Compound & Symmetry & System & Method & Theoretical band gap [eV] & lab value \\
\hline
HfPdPb & Cmcm & P = 10 GPa & GGA-PBE & 0.00 & - \\
Na2TiMoO6 & #146 & +3% biaxial strain in the (0001) plane, other dimensions held & HSEsol & 3.37 & - \\
MgCdZn$_{2}$O$_{4}$ & Amm2 & - & HSE06@PBE & 2.28 & - \\
NiPtAg2Cu4 & P4/mmm & +2.4% biaxial strain in the (001) plane, other dimensions held & r²SCAN & 0.00 & - \\
alpha-cristobalite-like CO$_{2}$ & P4$_{1}$2$_{1}$2 & (001) biaxial strain, ε = -1.2% & GW (G0W0 from PBE) & 9.70 & - \\
BN & P$\bar{6}$m2 & - & GW (G0W0 from PBE) & 5.95 & optical gap 6.04 eV (deep-UV cryogenic micro-photoluminescence of the exciton) \\
InGaSe2 & P63mc & - & GW (G0W0 from PBE) & 1.18 & - \\
Li$_{2}$HCl & R$\bar{3}$m & under uniaxial strain of +1% in the [1$\bar{1}$00] direction & rev-vdW-DF2 & 4.04 & - \\